La3AlO6 [Cmc21] | fully quasi-harmonic phonons in HSE06 (with r2SCAN's k-mesh correction) | HSE06 fully quasi-harmonic mean linear CTE at 300 K: 10.6 ×10⁻⁶ K⁻¹
LuAP (LuAP) | fully quasi-harmonic phonons in HSE06 (with r2SCAN's k-mesh correction) | HSE06 fully quasi-harmonic mean linear CTE at 300 K: 7.4 ×10⁻⁶ K⁻¹
ZnSc2O4 [Fd-3m] | fully quasi-harmonic phonons in HSE06 (with r2SCAN's k-mesh correction) | HSE06 fully quasi-harmonic mean linear CTE at 300 K: 7.5 ×10⁻⁶ K⁻¹
GaAlTe3 [Cc] | fully quasi-harmonic phonons in HSE06 (with r2SCAN's k-mesh correction) | HSE06 fully quasi-harmonic mean linear CTE at 300 K: 10.7 ×10⁻⁶ K⁻¹
monoclinic CaLaMgTaO6 [No. 7] | fully quasi-harmonic phonons in HSE06 (with r2SCAN's k-mesh correction) | HSE06 fully quasi-harmonic mean linear CTE at 300 K: 9.5 ×10⁻⁶ K⁻¹
monoclinic ordered Mg0.25Zn0.75O [No. 8] | fully quasi-harmonic phonons in HSE06 (with r2SCAN's k-mesh correction) | HSE06 fully quasi-harmonic mean linear CTE at 300 K: 5.0 ×10⁻⁶ K⁻¹
defect chalcopyrite HgGa2Te4 [I-4] | fully quasi-harmonic phonons in HSE06 (with r2SCAN's k-mesh correction) | HSE06 fully quasi-harmonic mean linear CTE at 300 K: 10.7 ×10⁻⁶ K⁻¹
cubic calcium fluoride [No. 225] | fully quasi-harmonic phonons in HSE06 (with r2SCAN's k-mesh correction) | HSE06 fully quasi-harmonic mean linear CTE at 300 K: 23.3 ×10⁻⁶ K⁻¹; vs observed: linear thermal expansion coefficient = 18.85 10⁻⁶/K (at 273 K)
cubic ordered Hg0.25Cd0.75Te [No. 215] | fully quasi-harmonic phonons in HSE06 (with r2SCAN's k-mesh correction) | HSE06 fully quasi-harmonic mean linear CTE at 300 K: 7.6 ×10⁻⁶ K⁻¹
hexagonal AlTi4N3 [No. 194] | fully quasi-harmonic phonons in HSE06 (with r2SCAN's k-mesh correction) | HSE06 fully quasi-harmonic mean linear CTE at 300 K: 7.1 ×10⁻⁶ K⁻¹; vs observed: linear thermal expansion coefficient = 9.7 10⁻⁶/K (dilatometry)